DFT results

| crystal | symmetry | system | functional | remark | result | lab value |
|---|---|---|---|---|---|---|
| HfZrS4 | R-3m | - | GGA-PBE | - | volume 19.4 Å³ per atom | - |
| ordered MoS0.5Se1.5 | - | 2D form | r²SCAN | doubtful | ionization potential 5.47 eV | - |
| YScN2 | P4/mmm | - | SevenNet-0 (machine-learned potential) | - | elastic constant C44 102.0 GPa; Poisson's ratio (Hill average) 0.274; longitudinal speed of sound in a polycrystal 7.965 km/s; transverse speed of sound in a polycrystal 4.446 km/s; elastic Debye temperature 622.1 K | - |
| HfNbTi2O8 | Cmm2, No. 35 | shear strain of +4.5% between the [100] and [001] directions | r2SCAN+D3(BJ)-ATM | doubtful | density of states within about 0.4 eV of the Fermi level 0.294 states/eV per atom; spin polarisation near the Fermi level 70.57 % | - |
| Mg5SSe2Te2 | Imm2, No. 44 | - | GGA-PBEsol | - | energy of formation -1.07 eV per atom | - |
| strontium stannate (SrSnO3) | Imma, No. 74 | (001) in-plane biaxial strain of +1.5% | GGA-PBE | - | volume 14.0 Å³ per atom | unstrained SrSnO3 (Pnma): volume 13.13 Å³/atom (diffraction) |
| ordered Zr0.8Hf0.2Se2 | Immm, No. 71 | - | r2SCAN+D3(BJ) | doubtful: it includes the strain energy of another functional's geometry | energy of formation -1.21 eV per atom | - |
| Sr2CrN3 | P-1, No. 2 | external pressure of 12 GPa | MS2 | doubtful | mean electron mass 0.99 electron masses | - |
| Lu3Mn9Ni2 | Immm, No. 71 | - | GGA-PBE | - | volume 14.8 Å³ per atom | - |
| AgCuMn2As2 | Pm, No. 6 | - | GGA-PBE | - | volume 16.1 Å³ per atom | - |
| AgLiO | P4/mmm, No. 123 | - | revPBE | - | volume 12.9 Å³ per atom | - |
| SnZnSSe | - | 2D form, uniaxially strained in-plane by +1%, normal to a shortest lattice vector | GGA-PBEsol | doubtful | ionization potential 4.94 eV | - |
| rhombohedral perovskite LAO | - | - | HSE | - | calculated smallest direct gap 5.610 eV | band gap 5.6 eV (perovskite) |
| Hg4Sb | R-3m, No. 166 | - | GGA-PBEsol | doubtful | lattice constant c 34.96 Å | - |
| 14H-SiC | P3m1 | +1% biaxial strain in the (10-10) plane | GFN1-xTB (tight binding) | - | hole mass (harmonic mean over directions) 1.032 m_e | unstrained SiC (phase not stated): hole mass 1 m_e |
| Sc3BPb | Pm-3m | +3% shear strain between [110] and [001] | SevenNet-0 (machine-learned potential) | - | energy relative to the unstrained cell 0.672 meV/atom; shear stress 0.351 GPa | - |
| NbHf2C2N | P3m1 | - | r²SCAN | - | energy of formation -1.25 eV per atom | - |
| Zn2HfSnO6 | R3 | -0.8% biaxial strain in the (11-20) plane | MACE-MPA-0 (machine-learned potential) | - | energy relative to the unstrained cell 1.128 meV/atom; mean in-plane stress, positive in tension -1.906 GPa | - |
| tetragonal BaTiO3 | P4mm | - | GGA-PBE | - | mean electronic relative permittivity 5.825; long-wavelength refractive index (mean over directions) 2.413; birefringence (extraordinary less ordinary index) -0.223 | electronic permittivity 5.76 (square of refractive index), refractive index 2.39 (single crystal, wavelength not explicitly stated), size of the birefringence 0.055 (tetragonal, single crystal, at 589 nm, 298 K, optically negative, nc < na) |
| Cd3Ag2 | P4/mmm | - | GGA-PBEsol | - | volume 18.6 Å³ per atom | - |
| Pb3SiO | Pm-3m, No. 221 | - | GGA-PBEsol | - | bulk modulus 66 GPa | - |
| Mg10AlBi | C2, No. 5 | - | GGA-PBE | - | energy of formation -0.01 eV per atom | - |
| LuScSi2O7 | C2, No. 5 | ε_biax = +3.6% in the (100) plane, all other strains zero | GGA-PBE | - | mean electron mass 2.70 electron masses | - |
| VWTi2O8 | Pmmm, No. 47 | - | LDA | - | net moment 0.10 μB per atom | - |
| β-Sn3N4 | P63/m | -1% biaxial strain in the (0001) plane | r²SCAN | - | energy relative to the unstrained cell 2.681 meV/atom; mean in-plane stress, positive in tension -2.327 GPa | - |
| SnSiGe2 | R3m | +2% biaxial strain in the (10-10) plane, other dimensions held | GGA-PBEsol | - | density of states within about 0.2 eV of the Fermi level 0.062 states/eV per atom; energy relative to the unstrained cell 8.831 meV/atom; mean in-plane stress, positive in tension 2.815 GPa | - |
| InGaS2 | P63mc | - | vdW-DF-cx | - | mean electron mass 0.17 electron masses | - |
| AlBa2NbO6 | P4/mmm | - | MACE-MPA-0 (machine-learned potential) | - | lowest optical phonon at the zone centre (negative if imaginary) 61.02 cm⁻¹ | - |
| B2 NiMn | - | fixed NiTi cell | GGA-PBE | - | net moment 2.25 μB per atom | - |
| CsAgO | I4/mmm, No. 139 | - | HSE06@PBE | - | calculated smallest direct gap 2.955 eV | - |
| CdCoO2 | R-3m, No. 166 | - | r²SCAN | - | largest spin moment on one atom 2.590 μB | - |
| PbAl2HfO6 | P4/mmm | - | MS2 | - | calculated band gap 2.17 eV | - |